Computed values

PET-OMat-S (machine-learned potential) run on Ir4Ni in R-3m (remark: without LO-TO splitting) finished: highest optical phonon frequency at Γ = 252 cm-1
PBEsol run on Rb2MgHgF6 in Fm-3m (remark: without LO-TO splitting) finished: highest optical phonon frequency at Γ = 490 cm-1
HSE06+D3(BJ) run on 1T-TaSe2 in P-3m1, +1.6% uniaxial strain along [11-20] (remark: without LO-TO splitting) finished: highest optical phonon frequency at Γ = 286 cm-1
LDA run on AgCd2AlTe4 in I-42m (remark: without LO-TO splitting) finished: highest optical phonon frequency at Γ = 303 cm-1
PET-OMat-S (machine-learned potential) run on GdYIr3Ga in R3m, external pressure of 4 GPa (remark: without LO-TO splitting) finished: highest optical phonon frequency at Γ = 279 cm-1
PBEsol run on NaGaSe2O8 in C2/m, with the lattice vectors of AgGaSe2O8 (remark: without LO-TO splitting) finished: highest optical phonon frequency at Γ = 966 cm-1
SevenNet-l3i5 (machine-learned potential) run on CrSn2 in P6222 (remark: not the ground state; without LO-TO splitting) finished: highest optical phonon frequency at Γ = 157 cm-1
PBEsol run on Al3N2As in I-4m2 (remark: without LO-TO splitting) finished: highest optical phonon frequency at Γ = 607 cm-1
PET-MAD-S 1.6 (machine-learned potential) run on RuPb2 in I4/mcm (remark: without LO-TO splitting) finished: highest optical phonon frequency at Γ = 164 cm-1
r2SCAN run on InAl4As4Sb in Imm2 (remark: without LO-TO splitting) finished: highest optical phonon frequency at Γ = 373 cm-1
PET-OMat-S (machine-learned potential) run on ZnLaRu2Ge2 in P4mm (remark: without LO-TO splitting) finished: highest optical phonon frequency at Γ = 270 cm-1
PBEsol run on CsNaSe in P-6m2 (remark: without LO-TO splitting) finished: highest optical phonon frequency at Γ = 214 cm-1
r2SCAN run on Ni2In3 in P-3m1 (remark: without LO-TO splitting) finished: highest optical phonon frequency at Γ = 211 cm-1
PET-MAD-S 1.6 (machine-learned potential) run on In4Sb3P in Cm, on the lattice of In4As3P (remark: without LO-TO splitting) finished: highest optical phonon frequency at Γ = 358 cm-1
PET-OMAD-S+D3(BJ) (machine-learned potential) run on GeS2 (germanium(IV) sulfide) in Ibam, with the lattice vectors of SiS2 (remark: without LO-TO splitting) finished: highest optical phonon frequency at Γ = 460 cm-1
PBEsol run on YWN3 in R3c, external pressure of 5 GPa (remark: without LO-TO splitting) finished: highest optical phonon frequency at Γ = 999 cm-1
PBEsol run on CsAlSi in P63/mmc (remark: without LO-TO splitting) finished: highest optical phonon frequency at Γ = 432 cm-1
SevenNet-0 (machine-learned potential) run on VIrMn in P63/mmc (remark: without LO-TO splitting) finished: highest optical phonon frequency at Γ = 192 cm-1
CHGNet 0.3.0 (machine-learned potential) run on NbAs in I41md, -2% biaxial strain in the (110) plane (remark: without LO-TO splitting) finished: highest optical phonon frequency at Γ = 204 cm-1; vs observed: unstrained NbAs (body-centred tetragonal, non-centrosymmetric (C4v), I41md): highest zone-centre phonon = 275 cm⁻¹ (single crystal, 300 K, Raman spectroscopy)
r2SCAN run on Fr2PdH6 in Fm-3m, at 1 GPa (remark: without LO-TO splitting) finished: highest optical phonon frequency at Γ = 1971 cm-1
r2SCAN run on AlGa3N3As in Cm, with the lattice vectors of AlGa3N3P (remark: without LO-TO splitting) finished: highest optical phonon frequency at Γ = 625 cm-1
vdW-DF2 run on Ba2Ga in I4/mmm (remark: without LO-TO splitting) finished: highest optical phonon frequency at Γ = 88 cm-1
HSE06 run on Zr2Al in I4/mcm, +4.5% uniaxial deformation along [100], cell otherwise fixed (remark: without LO-TO splitting) finished: highest optical phonon frequency at Γ = 360 cm-1
PET-MAD-S 1.6 (machine-learned potential) run on Na3HgF6 in R3, external pressure of 12 GPa (remark: without LO-TO splitting) finished: highest optical phonon frequency at Γ = 493 cm-1